Calculated properties

With r2SCAN, we obtain for Mg6CoFe16CrO31N (P1, triclinic) a compression modulus of 179 GPa. With r2SCAN, we obtain for Ba2ZnAs2 (Ibam) a compression modulus of 41 GPa. Calculations on LiFe2O2(BO3) (Pbam, orthorhombic) with r2SCAN+U yield a compression modulus of 145 GPa. As measured, BaMoO4 (I41/a) has a bulk modulus of 56 GPa (scheelite, high-pressure synchrotron powder X-ray diffraction). Calculations on scheelite-type BaMoO4 (I41/a) with r2SCAN yield a compression modulus of 63 GPa. With r2SCAN, we obtain for VCoAs (Pnma, orthorhombic) a compression modulus of 171 GPa. With r2SCAN+U, we obtain for LaCu3FeTc3O12 (R-3, rhombohedral) a compression modulus of 220 GPa. With r2SCAN, we obtain for Y2V3Ni (C2, monoclinic) a compression modulus of 76 GPa. With r2SCAN, we obtain for Mn3Co4Pt (P-6m2, hexagonal) (spin polarization neglected) a compression modulus of 291 GPa.